Calculated properties

1. AuCu3-type Tl3Y: PBEsol atomic volume 26 Å³/atom [observed: volume = 25.71 Å³/atom (diffraction)]